Simulation summary

We ran DFT-r2SCAN on orthorhombic MoTi₃B₄ in No. 38 and found that its Wulff-shape surface energy Σγ_hkl A_hkl/ΣA_hkl is 3.10 J m-2, its surface area fraction of the dominant form on the equilibrium crystal shape is 40 %, its flatness of the minimum-surface-energy crystal shape is 1.06, its elongation of the equilibrium crystal habit is 1.08, its equilibrium crystal shape (ECS) sphericity Ψ is 0.94 and its nanoparticle formation energy (size 5 nm) is -0.618 eV/atom.
We ran DFT-r2SCAN on the (210) surface plane of orthorhombic CuHfSi in No. 62 and found that its E_vac − E_F is 4.3 eV.
We ran DFT-r2SCAN on orthorhombic AlY₂ in No. 62 and found that its E_form is -0.3 eV/atom.
When orthorhombic AgLa₂N in No. 63 is calculated with DFT-r2SCAN, the D_calc is 7.28 g/cm3, the energy above the lowest-energy combination of other phases is 21 meV per atom, the cohesive energy of the solid is 4.76 eV/atom and the electronic DOS g(E_F) is 0.68 per eV per atom.
We ran DFT-r2SCAN on a neutral N vacancy in HfZr2N2 in Immm (N-rich) and found that its E_form is 4.0 eV.
When Cd2ZnSe3 in Imm2 is calculated with HSE06+D3, the calculated band-gap energy is 1.8 eV. As measured, Cd2ZnSe3 (alloy, P63mc) has a band gap of 1.99 eV (295 K, photoluminescence).
When monoclinic Ga₂InTe₃ in No. 12 is calculated with vdW-DF3-opt2, the exfoliation energy per unit area is 16.8 meV/Å^2, the isolated-layer ionization energy IE (work function if metallic) is 5.218 eV, the areal magnetization of an isolated monolayer is 0 μB per nm², the calculated smallest direct bandgap minus fundamental bandgap of an isolated layer is 0.00 eV and the calculated ΔE_g (free-standing 1L − bulk) is 0.62 eV.
We ran DFT-r2SCAN on hexagonal InZr₂N in No. 194 and found that its D_calc is 7.40 g/cm3, its energy above the lowest-energy combination of other phases is -18 meV per atom and its electronic DOS g(E_F) is 0.40 per eV per atom. Experimentally, InZr2N (P63/mmc) has a density of 7.53 g/cm³ (theoretical density from lattice parameters).